| formula | symmetry | system | theory | remark | result | experiment |
|---|---|---|---|---|---|---|
| SrAg$_2$In | F-43m, No. 216 | - | HISS | without LO-TO splitting | maximum zone-center phonon frequency (no LO-TO splitting) 152 1/cm | - |
| GaB$_2$NP$_2$ | P3m1, No. 156 | - | TASK | - | CBM effective mass 0.23 m0 | - |
| Ba$_4$N$_2$FBr | R-3m, No. 166 | - | HSE06 hybrid DFT | - | wavenumber of the lowest-lying optical phonon at the Brillouin zone centre (negative if imaginary) 25.07 1/cm | - |
| D022 NbAl3 | I4/mmm | - | r2SCAN meta-GGA | without LO-TO splitting | maximum zone-center phonon frequency (no LO-TO splitting) 367 1/cm | - |
| NiGaAs | F-43m, No. 216 | - | DFT (PBEsol) | - | wavenumber of the lowest-lying optical phonon at the Brillouin zone centre (negative if imaginary) 171.6 1/cm; electron-phonon coupling strength λ 0.346; mean free path of electrons at 300 K 8.560 nm | - |
| ZrHgSe$_2$ | R-3m, No. 166 | - | r2SCAN meta-GGA | - | CBM effective mass 0.35 m0 | - |
| AgAuZnSiSe4 | I-4 | - | HISS+SOC | without LO-TO splitting | maximum zone-center phonon frequency (no LO-TO splitting) 427 1/cm | - |
| HfMoC | P31m | - | MS1 | - | electronic density of states near the Fermi level (within about 0.2 eV) 0.555 states/eV per atom | - |
| lime (CaO) | - | [110]–[001] shear strain: +5.4% | r2SCAN+D4 | - | ε(0) 14.0 | unstrained CaO (Fm-3m): static permittivity = 11.8 (283 K, dielectric measurement at 2 MHz) |
| YTeH | P63/mmc | - | HSE06 hybrid DFT | - | calculated min. direct gap 2.370 eV | - |
| Na2Au2Ba2Te3Se | P1 | - | DFT (PBEsol) | - | G$_{VRH}$ 8.48 GPa; Hill Young's modulus E$_H$ 22.89 GPa; largest normal-mode wavenumber at the simulation cell's Brillouin-zone center 223.5 1/cm; E$_{mix}$ (ref. NaAuBaSe$_2$ and NaAuBaTe$_2$, both P2/c) 3.287 meV atom⁻¹; polycrystalline Poisson's ratio ν (Hill average) 0.350; longitudinal wave velocity of the polycrystalline aggregate 2.496 km s⁻¹ | - |
| Mo$_2$Ge$_3$ | I4/mmm, No. 139 | - | r2SCAN+SOC | - | electronic density of states near the Fermi level (within about 0.2 eV) 0.577 states/eV per atom | - |
| copper trifluoride (CuF$_3$) | R-3c, No. 167 | under biaxial strain of -2.4% in the (10-10) plane | WC | - | strain energy 4.333 meV atom⁻¹; ⟨σ$_∥$⟩ (tension positive) -2.561 GPa | - |
| In$_3$BN$_4$ | P-43m, No. 215 | - | DFT-LDA | - | wavenumber of the lowest-lying optical phonon at the Brillouin zone centre (negative if imaginary) 123.6 1/cm | - |
| TiTaMnRu | Cmm2, No. 35 | - | DFT (PBEsol) | - | calculated energy band gap 0.00 eV | - |
| ordered Mn$_3$In$_{0.5}$Ga$_{0.5}$C | Fm-3m, No. 225 | under uniaxial strain of +2% in the [001] direction, other dimensions fixed | HISS | - | net spin moment 2.41 μB per atom | - |
| Ti4GaSn | P-6m2 | - | DFT (PBEsol) | - | compression modulus 127 GPa | - |
| molybdenum dinitride (MoN$_2$) | P6$_3$/mmc, No. 194 | -1.2% strain applied along the [11-20] axis | DFT (PBEsol) | without LO-TO splitting | maximum zone-center phonon frequency (no LO-TO splitting) 1143 1/cm | - |
| Cd7Se2Te5 | C2/m | - | HSE06 hybrid DFT | doubtful: it includes the strain energy of another functional's geometry | heat of formation -0.44 eV/atom | - |
| Cs$_2$SnCl$_5$I | I4mm, No. 107 | - | DFT (PBEsol) | - | heat of formation -1.52 eV/atom | - |
| PtRh$_2$Cd | Cmmm, No. 65 | - | HSE06 hybrid DFT | - | electronic density of states near the Fermi level (within about 0.2 eV) 0.630 states/eV per atom; Fermi velocity averaged over the Fermi surface 5.835 10⁵ m/s | - |
| Ge6SiC | P3m1 | - | HISS | - | cell volume per atom 19.3 Å³/atom | - |
| InAl$_4$N$_3$As$_2$ | R3m, No. 160 | constrained to the InGa$_4$N$_3$As$_2$ lattice | HSE06 hybrid DFT | - | calculated energy band gap 0.00 eV | - |
| Mg6Cu2AuBi3 | Immm | - | HSE06 hybrid DFT | - | wavenumber of the lowest-lying optical phonon at the Brillouin zone centre (negative if imaginary) -31.68 1/cm | - |
| ordered Sn$_{0.25}$Si$_{0.75}$ | P-6m2, No. 187 | - | r2SCAN meta-GGA | - | lattice parameter along the a axis 4.024 Å; unit cell dimension c 13.37 Å; crystallographic density D$_x$ 3.595 g cm⁻³; average distance from each atom to its closest neighbor 2.421 Å; shortest bond length from Sn to its first coordination sphere 2.529 Å; maximum first-shell Sn–neighbour separation r$_{max}$ 2.606 Å | - |
| NaLuO2 | P63/mmc | at 2 GPa | DSH | - | calculated energy band gap 7.16 eV | - |
| MoAl$_4$ | R-3m, No. 166 | - | HSE06 hybrid DFT | - | cell volume per atom 15.9 Å³/atom | - |
| ZrSnPtS6 | P3m1 | +0.75% shear strain between [11-20] and [1-100] | rVV10 | - | wavenumber of the lowest-lying optical phonon at the Brillouin zone centre (negative if imaginary) 25.75 1/cm | - |
| Ge$_5$Sn | I-4m2, No. 119 | - | r2SCAN meta-GGA | - | cell volume per atom 24.8 Å³/atom | - |
| PNO$_2$F$_6$ | Cmmm, No. 65 | - | SevenNet-0+D3(BJ) (machine-learned potential) | - | G$_{VRH}$ 10.65 GPa; Hill Young's modulus E$_H$ 28.06 GPa; polycrystalline Poisson's ratio ν (Hill average) 0.317 | - |
| Nb$_4$ZnGeC$_2$ | P-6m2, No. 187 | - | SG4 | - | heat of formation -0.55 eV/atom | - |
| Sn$_2$CN$_4$ | Aea2, No. 41 | +2.4% strain applied along the [001] axis | r2SCAN meta-GGA | - | ε(0) 11.1 | - |